HSE06 run on In2Pt3W (P4/mmm, no. 123) finished: atomic volume = 16.7 A^3/atom
HISS run on wurtzite ZnO (P63mc), -1% uniaxial strain along [1-100] finished: atomic volume = 11.7 A^3/atom [experiment: unstrained ZnO (P63mc): volume 11.90 Å³/atom (298 K, diffraction)]
PBEsol run on NaHI2 (I4/mcm) finished: atomic volume = 28.6 A^3/atom
HSE06 run on LiO3 (Imm2) finished: atomic volume = 9.5 A^3/atom [experiment: volume 9.78 Å³/atom (diffraction)]
r2SCAN run on HgAu2GeTe4 (I-42m, no. 121), uniaxial strain ε = +0.5% along [100] finished: atomic volume = 31.7 A^3/atom
SevenNet-0 (machine-learned potential) run on Ga2NAs (P3m1), +1% biaxial strain in the (11-20) plane finished: atomic volume = 18.0 A^3/atom
PBEsol run on Zn4AgLiAu6 (I4/mmm, no. 139) finished: atomic volume = 15.5 A^3/atom
PET-OMat-S (machine-learned potential) run on Sr2BN2Br (R-3m, no. 166) finished: atomic volume = 22.2 A^3/atom
LAK run on AlBN2 (Pmn2_1, no. 31), pressurized to 16 GPa finished: atomic volume = 7.7 A^3/atom
HISS run on NiVP2 (P63/mmc) finished: atomic volume = 12.3 A^3/atom
r2SCAN run on Fe2RhRuSr2Si4 (C222, no. 21) finished: atomic volume = 17.6 A^3/atom
vdW-DF3-opt1 run on CsMgBr3 (P63/mmc) finished: atomic volume = 31.2 A^3/atom
HSE06 run on In2Ir2Sr (I4/mmm, no. 139) finished: atomic volume = 22.4 A^3/atom
PBEsol+U run on CdAg5 (F-43m) finished: atomic volume = 18.3 A^3/atom
OFR2 run on ZrLi4S4 (I-42m, no. 121) (remark: doubtful: the cell isn't fully relaxed) finished: atomic volume = 21.3 A^3/atom
r2SCAN run on GaInCu2Te4 (I-4, no. 82), pressurized to 8 GPa finished: atomic volume = 25.6 A^3/atom
r2SCAN run on BaWSe4 (I41/amd), +1% biaxial strain in the (001) plane finished: atomic volume = 37.1 A^3/atom
r2SCAN run on PdNaCsH2 (I4mm, no. 107), (001) in-plane biaxial strain of +1.5% finished: atomic volume = 23.0 A^3/atom
r2SCAN run on FrAtBrCl (R3m, no. 160) finished: atomic volume = 41.2 A^3/atom
r2SCAN+D3(BJ)+SOC run on Ti2ZrHfN4 (Pmm2, no. 25) finished: atomic volume = 10.6 A^3/atom
PBEsol+D3(BJ) run on ZnAg2GeS4 (Pc, no. 7) finished: atomic volume = 20.4 A^3/atom
PBEsol run on Pt2W (I4/mmm, no. 139) finished: atomic volume = 15.3 A^3/atom
r2SCAN-L run on ScTaN2O (Ima2) finished: atomic volume = 11.7 A^3/atom
PBEsol run on strontium zirconium trioxide (Imma, no. 74) finished: atomic volume = 13.7 A^3/atom [experiment: SrZrO3 (Pnma): volume 13.79 Å³/atom (diffraction)]